Calculated properties

Within MS2, Ir2Mo2NiSi4 in P3m1, No. 156 (lattice fixed to that of Mo2Co2NiSi4) is found to have an electronic DOS in a window of about ±0.2 eV centered on the Fermi energy of 0.426 states/eV per atom.
ordered Sn0.3Si0.7 in R3m, No. 160 was studied in DFT-LDA (remark: without LO-TO splitting), where its highest optical phonon frequency at Γ equals 488 1/cm.
AlGa2P3 in I-4m2, No. 119 (+1.5% (001) biaxial strain, out-of-plane dimension fixed) was studied in r²SCAN+D4, where its calculated energy gap equals 1.85 eV.
Within PW91, fluorite-type cobalt disilicide (under biaxial strain of -1.2% in the (001) plane) (remark: doubtful) is found to have an average in-plane stress (σ_xx + σ_yy)/2 (tensile > 0) of -2.196 GPa.
A 2D sheet of Hf2S10Ti2Zr (-0.5% in-plane uniaxial strain perpendicular to the shortest lattice vector) was studied in GGA-PBEsol, where its EA equals 5.56 eV.
bismuth sulfide (Bi2S3) in C2/m, No. 12 was studied in r²SCAN+D3(BJ) (remark: doubtful: it includes the strain energy of another functional's geometry), where its heat of formation equals -0.46 eV/atom. Experimentally, Bi2S3 (orthorhombic, Pnma) has a formation enthalpy of -143.1 kJ/mol, or -0.2966 eV/atom (298 K).
Within MS2, AlN3ScY in P3m1, No. 156 is found to have a CBM effective mass of 0.30 m0.
Within r2SCAN meta-GGA, Fe2PtPd in Cmmm (remark: doubtful: it includes the strain energy of another functional's geometry) is found to have a heat of formation of -0.23 eV/atom.
MgNiSe2 in Cm, No. 8 was studied in PET-OMat-S (machine-learned potential), where its lowest zone-centre optic mode frequency (negative when imaginary) equals 39.55 1/cm.
KLaO6Zr2 in I-42m, No. 121 (under biaxial strain of -3.6% in the (001) plane) was studied in LAK, where its reciprocal of the direction-averaged inverse hole effective mass equals 1.374 m0.
Within GGA-PBE, β-sodium disulfide (-0.5% axial strain in the [0001] direction) (remark: doubtful) is found to have a static k value of 8.1.
A 2D sheet of tin telluride (SnTe) (-1.5% in-plane uniaxial strain perpendicular to the shortest lattice vector) was studied in GGA-PBE (remark: doubtful: the k-points may have missed a band edge, or a crossing of bands), where its ionization potential equals 4.02 eV.
Mo2Se8TaW in Pmm2, No. 25 (under biaxial strain of +3% in the (010) plane) was studied in PBE+D3(BJ) (remark: doubtful), where its electronic DOS in a window of about ±0.4 eV centered on the Fermi energy equals 0.259 states/eV per atom.
Within GGA-PBE, AgAs2CuMn2 in Pm, No. 6 (+1.5% axial strain along [100] at fixed cross-section) is found to have a calculated energy gap of 0.00 eV.
Within GGA-PBEsol, tantalum phosphide (TaP) in I41md, No. 109 (-4.5% axial strain in the [100] direction) (remark: without LO-TO splitting) is found to have a highest optical phonon frequency at Γ of 414 1/cm. Experimentally, unstrained TaP (I41md) has a highest zone-centre phonon of 411 cm⁻¹ (single crystal, Raman at room temperature).
Within DFT-LDA, calcite-type manganese carbonate ([0001]–[11-20] shear strain: +1.5%) (remark: not the ground state) is found to have a largest local spin magnetic moment μ_spin of 4.822 Bohr magnetons. In experiments on unstrained MnCO3 (calcite, R-3c), the ordered moment is 5 μB (for Mn).